Pr4O5Te (P-3m1) | r2SCAN (remark: 4f levels left out) | calculated band gap: 1.21 eV
Cs4Ga3BTe8 (Cc) | HSE06 | calculated band gap: 1.87 eV
SnRh2Te (P21) | HSE06 | calculated band gap: 0.00 eV
GdV3O6 (C2/m) | HSE06 | calculated band gap: 2.37 eV
Al3O4F (Cmcm) | PBE0 | calculated band gap: 7.60 eV
Ga2Ge2SeS (R3m) | HSE06 | calculated band gap: 0.94 eV
MnTi2O5 (Pbam) | HSE06 | calculated band gap: 3.08 eV
IrSiPo (P21/c) | r2SCANh | calculated band gap: 0.87 eV
AgCu2Na2KP2 (P2/c) | DD-r2SCANH with spin-orbit coupling | calculated band gap: 1.23 eV
Sr11InSb9 (Iba2) | HSE06 | calculated band gap: 1.40 eV
Ba2Si3O8 (P21/c) | HSE06 | calculated band gap: 6.23 eV
TeO2 (P3221) | HSE06 | calculated band gap: 4.00 eV; vs observed: TeO2 (α, P41212): optical gap = 3.75 eV
ZnSbO3F (Cm) | HSE06 | calculated band gap: 2.80 eV
Ag4PbMg7Ga4Se16 (P-4) | HSEsol | calculated band gap: 1.24 eV
Cr3Ti2WO16 (P-1) | HSE06 | calculated band gap: 2.97 eV
stishovite (SiO2) | DD-r2SCANH | calculated band gap: 9.67 eV; vs observed: optical gap = 8.75 eV (single crystal, 290 K, optical absorption threshold)
InS (Cm) | r2SCAN+rVV10 | calculated band gap: 0.62 eV; vs observed: InS (β, orthorhombic, Pnnm): band gap = 2.07 eV (indirect)
LiSr4B3N6 (Im-3m) | PBEsol | calculated band gap: 2.05 eV
La2CaTe4 (R-3m) | G0W0 with spin-orbit coupling | calculated band gap: 2.28 eV
TiFeCoAl (F-43m) | r2SCAN+rVV10 | calculated band gap: 0.44 eV
Sn15Ti8TeO48 (P1) | HSE06 | calculated band gap: 2.81 eV
Cs2CeCuF6 (Fm-3m) | r2SCAN+U | calculated band gap: 1.59 eV
Pb3Ba3KCl13 (R3) | r2SCAN | calculated band gap: 4.52 eV
Pt2As (I4/mmm) | r2SCAN | calculated band gap: 0.00 eV